Task: estimate the r2SCAN-L result for LiSnNO in Pmmn (on the lattice of LiTiNO) (remark: doubtful).
Answer: hole effective mass (harmonic mean over directions) 1.079 m0

Task: estimate the MGGAC result for C18H16Cl2N4O2S2 in P-1 (remark: doubtful).
Answer: hole effective mass (harmonic mean over directions) 8.108 m0

Task: estimate the LAK result for Mg2Ti2Ir2InAl in P-4m2 (-0.5% biaxial strain in the (001) plane).
Answer: hole effective mass (harmonic mean over directions) 0.654 m0 and median energy of optical excitations 2.839 eV

Q: What does AM05 give for hexagonal SrNiO3 in P63/mmc (+2.4% biaxial strain in the (11-20) plane, other dimensions held) (remark: doubtful)?
A: The hole effective mass (harmonic mean over directions) is 3.295 m0.

Q: What does DFT (LDA) give for C54H58Ge2 in P-1?
A: The hole effective mass (harmonic mean over directions) is 1.549 m0.

Q: What does DFT-PBEsol give for Mg4SSe2Te in C222 (-0.8% [001] uniaxial strain)?
A: The hole effective mass (harmonic mean over directions) is 1.262 m0, the strain energy per atom is 0.122 meV/atom and the axial stress under uniaxial loading (tensile positive) is -0.173 GPa.

Q: What does r2SCAN+rVV10 give for C11H12FIN4O3 in P1 (pressurized to 2 GPa)?
A: The hole effective mass (harmonic mean over directions) is 1.893 m0.

Q: What does DFT-PBEsol give for BaHfAsPO8 in Cm (remark: doubtful)?
A: The hole effective mass (harmonic mean over directions) is 3.876 m0.

Task: estimate the DFT-PBEsol result for SrGeS2 in P4/mmm.
Answer: hole effective mass (harmonic mean over directions) 0.102 m0, Voigt–Reuss–Hill shear modulus 34.34 GPa, modulus of elasticity (Hill average) 86.88 GPa, C11 110.4 GPa and C12 54.23 GPa

Q: What does DFT-PBEsol give for SrPb2SnTe3S in Pm (remark: doubtful)?
A: The hole effective mass (harmonic mean over directions) is 0.121 m0.

As measured, WS2 (single layer, P63/mmc) has a hole mass of 0.39 m_e (monolayer, film, 300 K, parabolic fit of ARPES bands).
Task: estimate the DFT-r2SCAN result for 3R-WS2 in R3m (+1.5% shear strain between [1-100] and [11-20]).
Answer: hole effective mass (harmonic mean over directions) 0.708 m0

Task: estimate the HLE16 result for Mg2Pb5S5Se2 in Cm.
Answer: hole effective mass (harmonic mean over directions) 0.376 m0

Task: estimate the TM result for 9R-barium metasilicate ((0001) biaxial strain, ε∥ = +1.5%, ε⊥ = 0).
Answer: hole effective mass (harmonic mean over directions) 1.832 m0

Task: estimate the DFT (LDA) result for C4H12CdI2N4S4 in Fdd2 (remark: doubtful).
Answer: hole effective mass (harmonic mean over directions) 3.086 m0

Q: What does DFT-r2SCAN give for CaV3O8 in P21/m (remark: doubtful)?
A: The hole effective mass (harmonic mean over directions) is 2.241 m0.

Q: What does AM05 give for Ruddlesden-Popper Ba2SnO4 in I4/mmm (at 3 GPa) (remark: doubtful)?
A: The hole effective mass (harmonic mean over directions) is 1.667 m0.